Calculated properties

Task: estimate the rev-vdW-DF2 result for an anti-aligned ZrSe$_2$ bilayer with a lateral offset midway between those of AbC AcB and AbC BaC stacking (under a vertical pressure of 2 GPa, sites lettered from the bottom, anions in capitals) (remark: not checked against measurements; sensitive to the choice of valence shells).
Answer: stacking energy (enthalpy) referenced to AbC AcB 25.09 meV per unit cell and interlayer distance between facing atomic planes 2.920 Å

Task: estimate the B2GP-PLYP-D3(BJ)//ωB97X-D3(BJ) result for the gas-phase dipolar dissociation e⁻ + Pt(CO)$_2$(OH$_2$) → Pt(CO)$_2$⁻ + H$_2$O⁺ + e⁻ (remark: not checked against measurements).
Answer: E$_{th}$ (thermochemical, 0 K) 11.72 eV

Experiment gives IrLiSn4 (I4/mcm) a = 6.556, c = 11.286 Å (diffraction).
Task: estimate the r2SCAN meta-GGA result for IrLiSn$_4$ in I4/mcm, tetragonal.
Answer: a 6.624 Å and c-axis lattice parameter 11.398 Å

Q: What does harmonic transition-state theory on r2SCAN+rVV10//rev-vdW-DF2 give for the reaction SiOCH(CH2N(CH3)2)(CH3)* → dmap* + Si* on Ni(111) (dmap: 1-dimethylamino-2-propoxide) (remark: the same calculation in rev-vdW-DF2 missed its lab check on barriers)?
A: The log10 of the rate constant of the forward reaction in s⁻¹ at 200 °C is 2.2, the log10 of the rate constant of the forward reaction in s⁻¹ at 300 °C is 4.0, the log10 of the rate constant of the forward reaction in s⁻¹ at 400 °C is 5.4 and the log10 k$_b$ (s⁻¹ per site, unit coverages) at 300 °C is 5.6.